DFT results

FeCoPdNi (P2/m) | PBEsol | magnetic moment 1.4 μ_B/atom [measured: FeCoPdNi (alloy, Fm-3m): saturation moment per atom = 1.453 μB (50 K, isothermal magnetization)]
DyAgCu₄ (F4̄3m) | OFR2 | magnetic moment 0.8 μ_B/atom [measured: saturation moment per atom = 1.47 μB (AuBe5 type, polycrystal, 4.2 K, extrapolated to infinite field, Faraday magnetization)]
neptunium monotelluride (Fm3̄m) | r2SCAN | magnetic moment 2.3 μ_B/atom
gallium iron oxide (P6₃/mmc), up-down-up-down spin configuration | r2SCAN-L | magnetic moment 0.0 μ_B/atom [measured: FeGaO3 (orthorhombic Pc2_1n, Pna21): saturation moment per atom = 0.09 μB (ceramic, 5 K, vibrating sample magnetometry)]
Ru₃Co₃Ni₂ (Immm) | PBEsol | magnetic moment 0.4 μ_B/atom
Hf2MnCo3 (R-3m) | PBEsol | magnetic moment 0.4 μ_B/atom
Fe₄Ni₃Mn (Pmmm) | HSE06 (remark: doubtful: it relaxed to a cell whose proportions differ from the given one's by over 8%) | magnetic moment 2.3 μ_B/atom
lithium chromite (C2/m) | LDA+U | magnetic moment 0.0 μ_B/atom